First-principles data

Compound  Space group  Case  Theory  Remark  Result  measured
Ru3NbGe2(101) surface  No. 123  11.4 Å film  mBEEF  -  DOS within ~0.2 eV of EF 0.493 states/eV per atom  -
Ga3Sr3Si2SbO14  No. 150  Cd-on-Ga substitution, 1 in 6  DFT-PBEsol  -  energy of substitution 4.4 eV  -
Hf4ZrC2N3  I4mm  neutral C-on-N antisite (site 3 of 3), 50-atom cell, from the pure elements  SG4  doubtful: it includes the strain energy of another functional's geometry  defect formation energy 1.4 eV  -
ordered In0.5Ga0.5S  No. 11  -  DFT-HSE06  -  volume 29 Å^3/atom  -
PdRb2Se2  No. 71  -  DFT (LDA)  doubtful: it includes the strain energy of another functional's geometry  ΔEf -1.0 eV/atom  -
BiSn3Sc2  No. 141  Zn-on-Sn substitution (next to 2 Bi, 6 Sc and 4 Sn), 1 in 12  DFT-HSE06  -  DOS within ~0.4 eV of EF 0.373 states/eV per atom  -
bcc W  -  Y substitutional, 1 in 32  HISS  -  DOS within ~0.4 eV of EF 0.272 states/eV per atom  -
Al10CuCoW4  No. 123  Re-on-W substitution (next to 8 Al and 4 Cu), 25% Re  DFT-PBEsol  -  DOS within ~0.4 eV of EF 0.423 states/eV per atom; DOS spin polarization near EF -21.83 %; net spin magnetic moment per cell 1.707 μB; maximum spin magnetic moment on a single atom 1.127 μB  -
Ca2NiWO6  P21/c  -  DFT-PBEsol  -  maximum spin magnetic moment on a single atom 1.556 μB  ordered moment = 1.94 μB (for Ni, at 10 K, by neutron diffraction, on a powder)
HgCd2S2Se(010) surface  No. 44  6.3 Å film  HSEsol  -  electron affinity (EA) 4.1 eV  -
Co8Fe3Cr  No. 8  -  DFT-PBEsol  doubtful  ΔEf 0.0 eV/atom  -
MgAuSb  F-43m  (110) surface, 13.7 Å film  DFT (LDA)  doubtful: it includes the strain energy of another functional's geometry  E_surf 0.8 J/m2  -
ordered Ta0.5Nb0.5N  No. 150  C-on-N substitution (next to 2 Nb and 3 Ta), 1 in 18  DFT-HSE06  doubtful: it includes the strain energy of another functional's geometry  energy of substitution 1.4 eV  -
VAuAg2S4  No. 121  neutral vanadium-on-Au antisite, 32-atom cell  HSE03  -  net spin magnetic moment per cell 4 μB; maximum spin magnetic moment on a single atom 1.896 μB  -
Bi4Sb2S2Te7  -  sheet  DFT-PBEsol  doubtful  electron affinity (EA) 4.6 eV  -
CdMg2CaTe4  No. 139  -  DFT-HSE06  -  mh* (harmonic average over directions) 0.413 m_e  -